Computed values

With AM05, we obtain for La3GeSe2 [C2/m] a density of states within about 0.4 eV of the Fermi level of 0.379 states/eV per atom.
With hybrid DFT (HSE06), we obtain for a freestanding sheet of CuTlS [No. 129] (number of layers: 1) a calculated band gap of 1.4 eV.
With rVV10, we obtain for H2VSeO5 [No. 2] a largest spin moment on one atom of 0.724 μB.
Calculations on Te substituting for Se (site 1 of 3) in TaW3S2Se6 [Pmm2] (1 in 12) with GFN1-xTB (tight binding) yield a density of states within about 0.4 eV of the Fermi level of 0.326 states/eV per atom.
With MS-B86bl, we obtain for CuPt4(101) surface [No. 87] (slab thickness = 9.8 Å) a calculated band gap of 0.0 eV.
Calculations on the (110) surface of BeGeN2 [I-42d] (7.4 Å film) with HSE12 yield a calculated smallest direct gap of 3.570 eV. In experiments on bulk BeGeN2 (Pmc21), the band gap is 4.9 eV (powder, diffuse reflectance).
Calculations on a neutral O vacancy (7-fold site) in K2PdO2 [Cmc21] (30-atom cell, from the pure elements) with MACE-MPA-0 (machine-learned potential) yield a defect formation energy of 3.4 eV.
With DFT-LDA, we obtain for Fe_Mn in a sheet of MnS2 (doped with 25% iron) a calculated gap between filled and empty levels of 0.000 eV.
With r2SCAN+D3(BJ), we obtain for ZrTi2Sn2Se10 [C2/m] a mean spacing of the layers of 6.159 Å.
Calculations on CuLaSrTe3 [No. 11] with hybrid DFT (HSE06) yield an energy of formation of -1.5 eV per atom.
With hybrid DFT (HSE06), we obtain for In_Sn in Sn2OFBr [No. 12] (1/12 substitution) a net spin moment of the cell of 1 μB and a largest spin moment on one atom of 0.192 μB.
Calculations on neutral V_Ba (site 2 of 2) in ZrHf2Ba3O9 [No. 164] (supercell of 45 atoms) with DFT (r2SCAN) yield a mean outward shift of the defect site's first shell of neighbours of 0.114 Å and a largest shift of a host atom of 0.126 Å.
With DFT (PBEsol), we obtain for Hf_Mo (site 2 of 3) in Mo7Nb9 [No. 221] (1/14 substitution) a substitution energy of 0.6 eV.
Calculations on AgAu [No. 164] with r2SCAN+rVV10+SOC yield a density of states within about 0.2 eV of the Fermi level of 0.280 states/eV per atom and a mean Fermi velocity of 12.89 10⁵ m/s.
With DFT (PBEsol), we obtain for Sn_Zr in ZrBaO3 [No. 140] (1/8 substitution) a lattice constant a of 5.891 Å, a lattice constant c of 8.359 Å, a mean distance from the doped site to its 6 nearest neighbours of 2.079 Å and a change in volume per atom of -0.478 %.
With DFT (r2SCAN), we obtain for Ga4InAlRb4 [No. 44] a volume of 31 Å³ per atom.
With WC, we obtain for TiVMo2Pd2 [Imma] a calculated band gap of 0.0 eV.
With OFR2, we obtain for Sn3Co2(0001) surface [No. 194] (slab thickness = 18.9 Å) a work function of 4.2 eV.
Calculations on a sheet of In3GaSe3S [Pmc21] (2 layers) with HSE06+D3 (remark: doubtful) yield an ionization potential of 6.3 eV.
Calculations on In4Pd5Hf(110) surface [No. 123] (slab thickness = 4.7 Å) with HISS yield a calculated band gap of 0.0 eV.
Calculations on Ca4Au2Ge [R-3m] with DFT (r2SCAN) yield a volume of 27 Å³ per atom.
With DFT (PBEsol), we obtain for NiVGe(001) surface [No. 11] (slab thickness = 6.7 Å) a work function of 4.6 eV.
Calculations on Be4NaAs3 [No. 166] with B1WC yield a calculated widest gap near the Fermi level of 1.379 eV and a calculated gap between filled and empty levels of 1.379 eV.
Calculations on Sn2SeS [No. 6] with DFT-LDA yield a volume of 24 Å³ per atom.
With DFT-LDA, we obtain for Cu2PtFe(110) surface [No. 99] (slab thickness = 7.6 Å) a work function of 5.1 eV.
Calculations on neutral N_i in Pt8Y2P [No. 8] (relative to the pure elements, supercell of 33 atoms) with hybrid DFT (HSE06) (remark: doubtful: it includes the strain energy of another functional's geometry) yield a defect formation energy of 1.7 eV.
With hybrid DFT (HSE06), we obtain for Te_S (site 2 of 4) in Cd3Mg2S4Se [No. 44] (1/20 substitution) a calculated widest gap near the Fermi level of 2.559 eV and a calculated gap between filled and empty levels of 2.559 eV.
Calculations on Na2CsF3 [No. 71] with HSE12s yield a calculated band gap of 8.1 eV.
With EAM (force field), we obtain for Mo11Ti [No. 65] (remark: without LO-TO splitting) a top optical phonon of 293 cm⁻¹.
With r2SCAN+rVV10, we obtain for Hf_Pb (site 1 of 2) in Pb3O4 [No. 55] (1/12 substitution) a calculated widest gap near the Fermi level of 1.347 eV and a calculated gap between filled and empty levels of 1.347 eV. Experiment gives undoped Pb3O4 (P42/mbc) a band gap of 2.1 eV (diffuse reflectance spectroscopy).
Calculations on a neutral Sn vacancy in Ba2GaSnAs [P-1] (30-atom cell, from the pure elements) with hybrid DFT (HSE06) (remark: doubtful: it includes the strain energy of another functional's geometry) yield a defect formation energy of 1.9 eV.
Calculations on PbBaCl4 [No. 123] with PET-OMat-S (machine-learned potential) yield an elastic constant C44 of 6.15 GPa, a Poisson's ratio (Hill average) of 0.359, a longitudinal speed of sound in a polycrystal of 3.308 km/s, a transverse speed of sound in a polycrystal of 1.551 km/s and an elastic Debye temperature of 164.5 K.